Q: What does r2SCAN give for InAl3PAs3 (space group Pmm2) (at 4 GPa)?
A: The static dielectric constant is 11.

Task: estimate the PBEsol result for Mg6Te5S (space group Pm, #6).
Answer: static dielectric constant 8

Q: What does r2SCAN give for MgInAlSe4 (space group I-4, #82) (+1% biaxial strain in the (110) plane)?
A: The static dielectric constant is 8.

Task: estimate the PBEsol result for SnGe2SiSe8 (space group P-4).
Answer: static dielectric constant 12

Q: What does r2SCAN give for MoSnO4 (space group P213, #198) (+3% biaxial strain in the (001) plane)?
A: The static dielectric constant is 17.

Q: What does PBEsol give for SrNiTeO6 (space group P312, #149) (+3.6% biaxial strain in the (0001) plane, other dimensions held) (remark: doubtful)?
A: The static dielectric constant is 12.

Task: estimate the r2SCAN result for Cs2NaAlBr6 (space group Fm-3m).
Answer: static dielectric constant 7

Q: What does PBEsol give for CuNbO3 (space group C2/m, #12) (+1.6% biaxial strain in the (001) plane) (remark: doubtful)?
A: The static dielectric constant is 18.

Task: estimate the PBEsol result for inverse spinel Mg2SnO4 (space group Imma).
Answer: static dielectric constant 9
When Mg2SnO4 (alloy, Fd-3m) is measured, the static permittivity is 7.6 (microwave cavity).

Task: estimate the r2SCAN result for Li2MgBr2Cl2 (space group Cmmm).
Answer: static dielectric constant 13

Task: estimate the SOGGA result for tetragonal BaTiO3 (space group P4mm, #99) (-2.4% biaxial strain in the (110) plane, other dimensions held).
Answer: static dielectric constant 604
Measurements on unstrained BaTiO3 (P4mm) find a static permittivity of 1200 (at 1 MHz).

Q: What does PBEsol give for InGaAl2O6 (space group R-3, #148)?
A: The static dielectric constant is 11.

Task: estimate the PBEsol result for SrCa5P3At3 (space group Cm, #8) (at 6 GPa).
Answer: static dielectric constant 12

Q: What does PBEsol give for Ruddlesden-Popper Ba2ZrO4 (space group I4/mmm, #139) (at 9 GPa)?
A: The static dielectric constant is 32.

Q: What does PBEsol give for SrBaNI (space group P-3m1, #164) (remark: doubtful)?
A: The static dielectric constant is 29.

Q: What does PBEsol give for Cd8SeTe7 (space group P-4m2, #115) (remark: doubtful: two programs disagree under PBEsol)?
A: The static dielectric constant is 12.

Q: What does PBEsol give for Ba2CaSeO6 (space group Fm-3m, #225)?
A: The static dielectric constant is 16.

Q: What does PBEsol give for Mg2TeO5 (space group Cmcm, #63)?
A: The static dielectric constant is 10.

Task: estimate the PBEsol result for CsAgSe (space group P4/nmm, #129) (remark: doubtful).
Answer: static dielectric constant 13

Task: estimate the PBEsol result for ZnIn2TiO6 (space group R3, #146).
Answer: static dielectric constant 21

Task: estimate the r2SCAN result for Li2Ga2S3Se (space group C2, #5) (+2.25% shear strain between [001] and [010]).
Answer: static dielectric constant 8

Q: What does r2SCAN give for BaAlBSnO6 (space group R3)?
A: The static dielectric constant is 17.

Task: estimate the PBEsol result for Ga3GeCN3 (space group Pm, #6).
Answer: static dielectric constant 11

Task: estimate the PBEsol result for MgCd3S3Se (space group Cm) (remark: doubtful).
Answer: static dielectric constant 9

Task: estimate the r2SCAN result for BeZn5SSe5 (space group Pm) (at 1 GPa).
Answer: static dielectric constant 9

Task: estimate the PBEsol result for Sr3STe2 (space group C2/m, #12).
Answer: static dielectric constant 12

Q: What does r2SCAN+D3(BJ)-ATM give for Ba3SiSe2S2O (space group Cm, #8)?
A: The static dielectric constant is 12.

Task: estimate the r2SCAN result for NaIrS2 (space group P-3m1, #164).
Answer: static dielectric constant 11

Task: estimate the PBEsol result for orthorhombic InVO4 (-0.75% biaxial strain in the (100) plane).
Answer: static dielectric constant 9

Task: estimate the r2SCAN result for Rb2LuSbTe4 (space group P2/m).
Answer: static dielectric constant 27

Task: estimate the r2SCAN result for Mg2TiGeO6 (space group C2/m, #12) (on the lattice of Mg2SiGeO6) (remark: doubtful: two programs disagree under PBEsol).
Answer: static dielectric constant 48

Task: estimate the PBEsol result for Ca5B3O9F (space group Cm, #8) (-0.75% uniaxial strain along [010]).
Answer: static dielectric constant 11